formula & symmetry & case & method & remark & result & expt. \\
\hline
Ti6Fe4ZnIn & I4/mmm & - & r2SCAN+rVV10 & - & formation energy -0.19 eV/atom & - \\
orthorhombic Fe$_{4}$ZnGa$_{3}$Al$_{4}$ intermetallic & No. 44 & - & r2SCAN & - & density of states within about 0.4 eV of the Fermi level 0.473 states/eV per atom & - \\
hexagonal RuGeSi & No. 189 & - & r2SCAN & - & formation energy 0.11 eV/atom & - \\
CsMgSbBr6 & P312 & at 1.5 GPa & HSE06 & - & volume 36.3 Å³/atom & - \\
tetragonal strontium silver oxide (SrAg$_{2}$O$_{2}$) & No. 141 & - & LDA+U & - & bulk modulus 87 GPa & - \\
GaAl3As3Sb & P3m1 & -2.4% biaxial strain in the (0001) plane & PET-MAD-S 1.6 (machine-learned potential) & - & volume 23.6 Å³/atom & - \\
Ta2Cu2Si2AsP & P4mm & - & PBEsol & without LO-TO splitting & highest zone-center phonon 434 cm-1 & - \\
monoclinic Ga$_{2}$AlPAs$_{2}$ & No. 8 & - & r2SCAN & - & lowest optical phonon at the zone centre (negative if imaginary) 90.94 cm⁻¹; mean lattice thermal conductivity at 300 K 34.58 W/(m K); mean lattice thermal conductivity at 300 K with a single isotope of each element 35.26 W/(m K) & - \\
tetragonal CaWO$_{4}$ & - & at 3 GPa & PBEsol & without LO-TO splitting & highest zone-center phonon 913 cm-1 & CaWO4 (scheelite, I41/a) at ambient pressure: highest zone-centre phonon = 912 cm⁻¹ (quoted from earlier observation) \\
hexagonal ZnAl$_{3}$ intermetallic & No. 187 & - & HISS & - & volume 16.1 Å³/atom & - \\
monoclinic Sb$_{4}$Te$_{4}$I$_{3}$Cl & No. 8 & - & PBEsol+D3(BJ) & - & electron effective mass 0.19 m_e & - \\
trigonal cesium lead bismuth chloride (CsPbBiCl$_{6}$) & No. 149 & - & r2SCAN & - & mean electronic relative permittivity 2.885; long-wavelength refractive index (mean over directions) 1.699; birefringence (extraordinary less ordinary index) -0.163 & - \\
RbAsH2 & Cm & on the lattice of CsAsH2 & PBEsol & - & lowest optical phonon at the zone centre (negative if imaginary) -42.50 cm⁻¹ & - \\
cubic CaYPt$_{2}$ intermetallic & No. 225 & - & HSE06 & - & density of states within about 0.2 eV of the Fermi level 0.357 states/eV per atom; mean Fermi velocity 9.594 10⁵ m/s & - \\
Mn5Pt & Cmmm & - & PBEsol & doubtful & magnetic moment 0.15 μB/atom & - \\
tetragonal In$_{2}$GaP$_{2}$As & No. 119 & - & HSE06 & - & computed smallest direct gap 1.227 eV & - \\